At the HSE06@PBE level, a (010) slab of Cd2ZnS2Se (Imm2) (12.1 Å film) shows a calculated bandgap energy of 2.40 eV. According to r²SCAN, AgAlS2 (P3m1) has a calculated bandgap energy of 2.36 eV. Experimentally, AgAlS2 (chalcopyrite, I-42d) has a band gap of 3.13 eV. According to GGA-PBE, Co2Ir2C (P4/mmm) has a calculated bandgap energy of 0.00 eV. According to PW91, TaWMo2 (Cmm2) has a calculated bandgap energy of 0.00 eV. At the HSE06@PBE level, the (010) surface of CdAs (Pbca) (11.7 Å film) shows a calculated bandgap energy of 0.98 eV. At the r²SCAN level, a (100) slab of ScAlPAs (Pmn21) (6.1 Å film) shows a calculated bandgap energy of 1.10 eV. According to GFN1-xTB (tight binding), B3P2N (Cmc21) has a calculated bandgap energy of 3.26 eV. At the GGA-PBE level, a (101) slab of L10 NiFe (12.3 Å film) shows a calculated bandgap energy of 0.00 eV. At the GGA-PBE level, a (001) slab of Ge (17.3 Å film, hydrogen-capped) shows a calculated bandgap energy of 0.40 eV. According to HSE06@PBE, a sheet of InBr (Cmcm) (2 layers) has a calculated bandgap energy of 1.91 eV. Experimentally, InBr (Cmcm) has a band gap of 2.13 eV (an indirect exciton gap, at 2 K, by wavelength-modulated absorption, on a single crystal). At the PBE+D4 level, a (110) slab of B2 KCl (13.6 Å film) shows a calculated bandgap energy of 4.23 eV. In the lab, bulk KCl (NaCl structure, Fm-3m) shows a band gap of 8.5 eV (approximate value). According to HSE06@PBE, the (110) surface of rock-salt NaCl (Fm-3m) (15.8 Å film) has a calculated bandgap energy of 5.69 eV. In experiments on bulk NaCl (Fm-3m), the band gap is 9.0 eV (approximate value).